Calculations on Li₂H₂PCl (Pm) with GGA-PBE yield an a-axis length of 3.769 Å, a lattice constant b of 3.464 Å, a c lattice constant of 6.842 Å, a theoretical density of 1.530 g/cm³, a mean NN distance of 1.915 Å and a cell angle beta (conventional cell) of 90.49 °.
Calculations on ordered Ge₀.₅Sn₀.₅O (P4/nmm) with r2SCAN+rVV10 yield a theoretical smallest direct gap of 0.939 eV.
Calculations on HfSSe (P3m1) (+4.5% shear strain between [0001] and [1-100]) with PBE+D3(BJ) yield a theoretical smallest direct gap of 1.527 eV.
Calculations on YSc₂In₂N₅ (I4/mmm) with r²SCAN yield a theoretical density of 6.269 g/cm³ and a mean NN distance of 2.258 Å.
With MACE-MPA-0 (machine-learned potential), we obtain for ZnBi₂SiO₆ (R3) a Hill-averaged shear modulus GH of 25.59 GPa, a VRH-averaged elastic modulus E of 70.40 GPa, an elastic tensor component C11 of 195.7 GPa, an elastic tensor component C12 of 112.6 GPa, an elastic tensor component C13 of 35.17 GPa and an elastic tensor component C33 of 135.4 GPa.
With r2SCAN+D3(BJ), we obtain for BiIr2NbS8 (Pmn21) (+2% biaxial strain in the (001) plane) an E(ε) − E(0) of 10.09 meV atom⁻¹ and an avg. in-plane stress (+ = tension) of 3.833 GPa.
With GGA-PBE, we obtain for ordered AlP₀.₇₅As₀.₂₅ (R3m) ([11̄00]–[0001] shear strain: +4.5%) (remark: without LO-TO splitting) a highest phonon wavenumber at q = 0 (without LO–TO splitting) of 447 cm-1.
With SevenNet-l3i5 (machine-learned potential), we obtain for PtAuIn₂Ge₂ (R3̄m) (+0.8% axial strain in the [112̄0] direction) an atomic volume of 22.2 Å^3/atom.
With LAK, we obtain for ordered Sn₀.₂₅Ge₀.₇₅Se (Pm) ([010]–[001] shear strain: +3.38%) a harmonic average of the effective mass of holes over crystal directions of 0.354 mₑ.
Measurements on unstrained InN (P63mc) find a band gap of 0.7 eV (photoluminescence). With HSE03, we obtain for wurtzite InN ((0001)-plane biaxial strain: +2.4%) (remark: doubtful: the step to a band edge, which was taken from another method's bands, may not hold here) a theoretical smallest direct gap of 0.195 eV.
With SevenNet-0 (machine-learned potential), we obtain for SrLaInO₄ (I4mm) an enthalpy of formation of -2.53 eV/atom.
With r²SCAN, we obtain for Sr₂NbZrO₆ (P4/mmm) an enthalpy of formation of -3.30 eV/atom.
With PET-OMat-S (machine-learned potential), we obtain for KGeAsCl₂ (P6̄m2) (remark: without LO-TO splitting) a highest phonon wavenumber at q = 0 (without LO–TO splitting) of 230 cm-1.
When unstrained BeTe (F-43m) is measured, the smallest direct gap is 4.1 eV (298 K). Calculations on wurtzite BeTe ((0001)-plane biaxial strain: -3.6%) with GW (G0W0 from LDA) yield a theoretical smallest direct gap of 3.772 eV.
With GGA-PBEsol, we obtain for Zn₃PBi (Pmm2) an atomic volume of 21.6 Å^3/atom.
With GGA-PBE, we obtain for PbHgTe₂ (R3̄m) a near-Fermi-level density of states (DOS, window half-width ≈ 0.2 eV) of 0.338 states/eV per atom and an average band velocity magnitude at EF of 6.133 10⁵ m/s.
Calculations on MgZr₂P₃Cl (P4/mmm) with MACE-MPA-0 (machine-learned potential) yield a bulk elastic modulus of 92 GPa.
Calculations on Cd4S2SeTe (P3m1) with HSE yield a theoretical E_gap of 0.53 eV.
Calculations on PbFe₂HfO₆ (R32) with PET-OMat-S (machine-learned potential) (remark: not the ground state) yield an atomic volume of 12.0 Å^3/atom.
With PBE+D3(BJ), we obtain for K₂AgGaF₆ (Fm3̄m) a theoretical E_gap of 2.13 eV.
With GGA-PBEsol, we obtain for NbWCr₂N₂ (P4/nmm) ((100)-plane biaxial strain: -0.75%) a near-Fermi-level density of states (DOS, window half-width ≈ 0.4 eV) of 0.425 states/eV per atom, an E(ε) − E(0) of 2.021 meV atom⁻¹ and an avg. in-plane stress (+ = tension) of -4.366 GPa.
Calculations on ordered Ga₀.₇₅Al₀.₂₅N (Pm) (at a pressure of 10 GPa) with GGA-PBEsol yield an a-axis length of 5.061 Å, a lattice constant b of 3.115 Å, a c lattice constant of 5.391 Å, a theoretical density of 5.708 g/cm³, a mean NN distance of 1.889 Å and a distance from aluminum to the closest atom in its first coordination shell of 1.865 Å.
With LDA, we obtain for Cu₂SnTe₃ (Cc) a near-Fermi-level density of states (DOS, window half-width ≈ 0.4 eV) of 0.258 states/eV per atom.
Calculations on ZrC (P6̄m2) with RPBE yield an energy relative to the rock-salt phase of 729.8 meV atom⁻¹.